1. Ba4TiRu3O12 (space group R-3m): DFT-r2SCAN electron effective mass for density of states calculations 14 m_0, effective density of states for electrons at room temperature 1.4e+21 per cm³, separation between the lowest conduction band and the next one of the same spin 0.00 eV, effective mass of a hole (m*h) 4.1 m_0, hole DOS effective mass 6.7 m_0, effective valence band density of states (300 K) 4.3e+20 per cm³
2. LaGa2Al (space group C2/m): DFT-r2SCAN formation energy per atom -0.67 eV/atom
3. LiCa2IO6 (space group P2_1/c): DFT-r2SCAN me* along b 0.84 m_0, electron effective mass at 2° from the c axis 1.0 m_0, electron eff. mass (2° off the (100) normal) 1.2 m_0
4. Cs2PbMgBr6 (space group Fm-3m): DFT-HSE06 calculated minimum vertical gap between the valence and conduction bands 4.22 eV, bandgap calculated with spin–orbit coupling (SOC) 3.46 eV, calculated minimum direct band gap with spin-orbit coupling 3.82 eV
5. CaHf4Ir5 (space group P4/mmm): DFT-r2SCAN abs. cross section per particle volume (small sphere in water, 400–700 nm) 18 μm²/μm³, abs. cross section per particle volume (small sphere in water, 700–1350 nm) 6.5 μm²/μm³
6. nickel monoaluminide (NiAl) (space group Pmmn): DFT-r2SCAN abs. cross section per particle volume (small sphere in water, 400–700 nm) 19 μm²/μm³, abs. cross section per particle volume (small sphere in water, 700–1350 nm) 8.7 μm²/μm³
7. β-silver bismuth selenide: DFT-HSE06 calculated band gap 0.72 eV; vs expt.: AgBiSe2 (P-3m1): band gap = 0.6 eV (at an unstated temperature)
8. Y6SnSe5 (space group C2/m): r2SCAN+rVV10 formation energy per atom -1.88 eV/atom
9. Ag3IrCl2F6 (space group C2/m): DFT-HSE06 largest sphere-integrated Ir moment magnitude 0.81 Bohr magnetons, largest sphere-integrated F moment magnitude 0.12 Bohr magnetons
10. MgCoCl4·8H2O (space group P-1): r2SCAN+U+rVV10 E above hull 0.0 meV per atom, theoretical density 2.00 g/cm^3
11. La2Ni3Ga4Al (space group P-4m2): DFT-r2SCAN lightness in the CIE L*a*b* color space 76, CIELAB a* 5, b* (CIELAB color) 2, C* value in CIELAB color space 5
12. CeAuAl (space group Pnma): DFT-r2SCAN (remark: metallic, and in good metals electrons carry most of the heat) Pugh ratio (K/G) 2.50, longitudinal wave velocity 3.61 km s⁻¹, transverse sound velocity 1.85 km s⁻¹, average acoustic velocity 2.07 km s⁻¹, characteristic Debye temperature Θ 218 K, κ_min 0.51 W/mK
13. C15H7FO2 (space group P-1): r2SCAN+rVV10 mean Bader atomic volume of carbon 9.8 Å³, mean Bader atomic volume of hydrogen 6.7 Å³, mean Bader atomic volume of oxygen 16.5 Å³, mean Bader atomic volume of fluorine 16.1 Å³
14. RaSrCu3AmO7 (space group Pmm2): r2SCAN+U (remark: One compound that might be among its lowest competing phases, Ra8Sr2Cu15Am5O35 (structure by analogy, space group Pmm2, with 65 atoms in its primitive cell), went uncalculated, so the energy above the hull may be too low) E above hull 88 meV per atom
15. TiTaSbO6 (space group P-1), 121Sb Mössbauer spectroscopy: DFT-r2SCAN Sb Mössbauer shift δ (w.r.t. InSb) -5.30 mm/s, eQV_zz(Sb) 15.65 mm/s, EFG tensor eigenvalue Vzz for Sb -35.7 ×10²¹ V/m², asymmetry parameter of the electric field gradient at Sb 0.33
16. PuZnPO (space group R-3m): DFT-r2SCAN EFG tensor eigenvalue Vzz for Zn 3.08 ×10²¹ V/m², asymmetry parameter of the electric field gradient at Zn 0.08, abs(CQ) for Zn 9.07 MHz, highest NQR transition frequency for Zn 2.72 MHz, EFG tensor eigenvalue Vzz for P 0.57 ×10²¹ V/m², asymmetry parameter of the electric field gradient at P 0.40
17. Ba2ScGaS5 (space group Cmc2_1): r2SCAN+rVV10 electron effective mass for density of states calculations 0.77 m_0, effective density of states for electrons at room temperature 1.7e+19 per cm³, energy difference between the first and second conduction bands 0.02 eV, effective mass of a hole (m*h) 1.9 m_0, hole DOS effective mass 2.9 m_0, effective valence band density of states (300 K) 1.2e+20 per cm³
18. Te2O3F2 (space group P-1): r2SCAN+rVV10 occupation n_5s per Te atom 1.5, occupied Te 5s band centre relative to the VBM -8.04 eV, occupation n_5p per Te atom 1.7, occupied Te 5p band centre relative to the VBM -4.38 eV, occupation n_2p per O atom 5.0, occupied O 2p band centre relative to the VBM -2.74 eV
19. LaYCuZn (space group P4mm): DFT-r2SCAN occupation n_3d per Cu atom 9.7, DOS-weighted average of E − EF over occupied Cu 3d states -3.11 eV, occupation n_3d per Zn atom 9.9, DOS-weighted average of E − EF over occupied Zn 3d states -7.24 eV
20. Ca2FeNi3As4 (space group P-4m2): DFT-HSE06 calculated band gap 0.00 eV
21. YSc2AgO (space group P4/mmm): DFT-r2SCAN Fermi-level DOS projected onto Y 4d orbitals (per eV per Y atom) 1.01, Fermi-level DOS projected onto Sc 3d orbitals (per eV per Sc atom) 1.28, Fermi-level DOS projected onto Ag 4d orbitals (per eV per Ag atom) 0.086, Fermi-level DOS projected onto O 2p orbitals (per eV per O atom) 0.011
22. Sc4GeN2S (space group P-6m2): DFT-r2SCAN occupation n_3d per Sc atom 1.7, DOS-weighted average of E − EF over occupied Sc 3d states -3.12 eV, occupation n_4s per Ge atom 1.5, DOS-weighted average of E − EF over occupied Ge 4s states -8.47 eV, occupation n_4p per Ge atom 3.0, DOS-weighted average of E − EF over occupied Ge 4p states -2.52 eV
23. Sc3NiIn (space group P6_3/mmc): DFT-r2SCAN EFG tensor eigenvalue Vzz for Sc -4.60 ×10²¹ V/m², asymmetry parameter of the electric field gradient at Sc 0.33, abs(CQ) for Sc 24.5 MHz, highest NQR transition frequency for Sc 5.19 MHz, EFG tensor eigenvalue Vzz for Ni -4.68 ×10²¹ V/m², asymmetry parameter of the electric field gradient at Ni 0.00
24. Sr3Ca5 (space group R-3m): DFT-r2SCAN ρ × λ (worst axis) 50.1 ×10⁻¹⁶ Ω m², spin polarization of the current -15 %